Calculated properties

| Formula | Space group | Case | Functional | Average volume per atom [Å³/atom] | measured |
|---|---|---|---|---|---|
| full-Heusler VFe2Al | - | -3% uniaxial strain along [001] | PBEsol | 11.0 | - |
| tetragonal O1 Zn1 | P4_2/mnm, No. 136 | - | PET-OMat-S (machine-learned potential) | 13.0 | O1 Zn1 (P63mc): volume 11.90 Å³/atom (298 K, diffraction) |
| wurtzite InN | P63mc | - | PBE | 16.3 | volume 15.39 Å³/atom (diffraction) |
| tetragonal As1 In3 Sb2 | I-4m2, No. 119 | - | PBEsol | 32.5 | - |
| orthorhombic Ge1 O8 Si2 Sn1 | Immm, No. 71 | - | PET-OMAD-S (machine-learned potential) | 9.3 | - |
| 2H-CuGaO2 | P6_3/mmc, No. 194 | +3% biaxial strain in the (0001) plane | PBEsol | 11.4 | unstrained CuGaO2 (R-3m): volume 11.32 Å³/atom (diffraction) |
| orthorhombic Fe3 Mn1 | Pmm2, No. 25 | +0.8% biaxial strain in the (010) plane | r²SCAN | 10.1 | - |
| RuCoNiSi6 | I4mm | - | PET-OMat-S (machine-learned potential) | 13.8 | - |
| monoclinic Mo7 Ti1 | P2/m, No. 10 | - | r²SCAN | 15.7 | - |
| trigonal Ge2 Se3 Sn1 | P3m1, No. 156 | - | SevenNet-l3i5 (machine-learned potential) | 25.3 | - |
| orthorhombic As1 Pd1 Se1 | Immm, No. 71 | at 10 GPa | PBE+D3(BJ) | 16.6 | As1 Pd1 Se1 (P213) at ambient pressure: volume 18.87 Å³/atom (diffraction) |
| 10H-ZnS | - | +4.5% uniaxial strain along [0001] | PBE | 20.7 | unstrained ZnS (10-layer polytype, P63mc): volume 19.76 Å³/atom (diffraction) |
| monoclinic Ge1 Mg1 Se4 Zn1 | C2/m, No. 12 | - | PBE | 24.4 | - |
| monoclinic In2 O7 Si2 | C2/m, No. 12 | +1.2% uniaxial strain along [100] | PET-OMat-S (machine-learned potential) | 12.5 | unstrained In2 O7 Si2 (C2/m): volume 11.89 Å³/atom (300 K, diffraction) |
| monoclinic Pb3 Se2 Te1 | C2/c, No. 15 | - | LDA | 28.7 | - |
| cubic Ti | Fm-3m, No. 225 | - | LDA | 16.0 | Ti (P63/mmc): volume 17.66 Å³/atom (diffraction) |
| rhombohedral Al1 N4 Sc1 Y2 | R-3m, No. 166 | - | PBE | 12.4 | - |
| SrCaCu2O4 | P4/mmm | - | PBEsol | 12.2 | - |
| hexagonal N1 V1 | P6_3/mmc, No. 194 | started as NiAs type | PET-OMat-S (machine-learned potential) | 8.7 | N1 V1 (Fm-3m): volume 8.82 Å³/atom (293 K, diffraction) |
| WC-type NbN | - | +2% uniaxial strain along [0001] | WC | 10.9 | unstrained NbN (P-6m2): volume 10.44 Å³/atom (diffraction) |
| tetragonal Al2 Pt1 Rh1 | P4/mmm, No. 123 | - | PET-MAD-S 1.6 (machine-learned potential) | 13.9 | - |
| trigonal Ge2 S7 Se1 Sn2 | P3m1, No. 156 | at 8 GPa | PET-OMAD-S+D3(BJ) (machine-learned potential) | 17.5 | - |
| Sc3BN4 | I4/mmm | - | r²SCAN | 10.5 | - |
| YScAl2N4 | Cmmm | - | PBE | 11.2 | - |